Q: What does HSE06@PBE give for β-Lu2Si2O7?
A: The theoretical band gap is 6.64 eV.
In the lab, it shows an optical gap of 7.15 eV (10 K, exciton peak in synchrotron VUV luminescence excitation).

Task: estimate the hybrid DFT (HSE06) result for zinc-blende SiGe [F-43m].
Answer: theoretical band gap 1.10 eV
Measurements on Si0.5Ge0.5 (alloy, amorphous) find an optical gap of 1.45 eV (film, hydrogenated a-Si,Ge:H, about 50 at.% Ge, glow discharge, Tauc plot).

Q: What does PBE+D3(BJ) give for Ca3BiTaO7 [I4mm, tetragonal] (at 1 GPa)?
A: The theoretical band gap is 0.00 eV.

Q: What does DFT-LDA give for ScIn3O6 [P-3m1] (+1.6% uniaxial strain along [11-20], other dimensions held)?
A: The theoretical band gap is 0.89 eV.

Task: estimate the PBE0 result for rock salt NaBr.
Answer: theoretical band gap 5.97 eV
In experiments on NaBr (Fm-3m), the band gap is 7.5 eV (rock-salt, approximate).

Task: estimate the WC result for AgInO2 [R-3m, rhombohedral] (at 20 GPa).
Answer: theoretical band gap 0.00 eV
Measurements on AgInO2 (3-layer polytype, R-3m) at ambient pressure find a band gap of 2.05 eV (powder, diffuse reflectance).

Task: estimate the HSE06@PBE result for NaYSeTe [R3m] (on the lattice of NaBiSeTe).
Answer: theoretical band gap 2.34 eV

Task: estimate the DFT (r2SCAN) result for BaMnSb2 [I4/mmm, tetragonal] ((001)-plane biaxial strain: +3%).
Answer: theoretical band gap 0.00 eV

Q: What does PBE0 give for InAlSb2 [P-4m2] (-1% uniaxial strain along [100])?
A: The theoretical band gap is 1.91 eV.

Task: estimate the DFT (r2SCAN) result for ordered Ta0.75Nb0.25C [Cmmm, orthorhombic].
Answer: theoretical band gap 0.00 eV

Q: What does AM05 give for Mg2SnGeO6 [R3, rhombohedral]?
A: The theoretical band gap is 2.17 eV.

Task: estimate the PBEsol+U result for NiWO4 [P2/c, monoclinic] (moments aligned ferromagnetically).
Answer: theoretical band gap 2.32 eV
Experiment gives NiWO4 (monoclinic wolframite, P2/c) a band gap of 3.0 eV (powder, 300 K, optical absorption).

Task: estimate the DFT (PBEsol) result for NbTi3Si2Ge2 [Pmmm, orthorhombic] (+0.75% shear, axes [001] and [010]).
Answer: theoretical band gap 0.00 eV

Task: estimate the DFT (PBE) result for La2O2Te [I4/mmm, tetragonal] ((001)-plane biaxial strain: +1%).
Answer: theoretical band gap 2.03 eV

Q: What does RPBE give for SnSiGe2O8 [C2/c]?
A: The theoretical band gap is 1.83 eV.

Q: What does HSEsol give for Ga4Al4P3As5 [Pm]?
A: The theoretical band gap is 1.81 eV.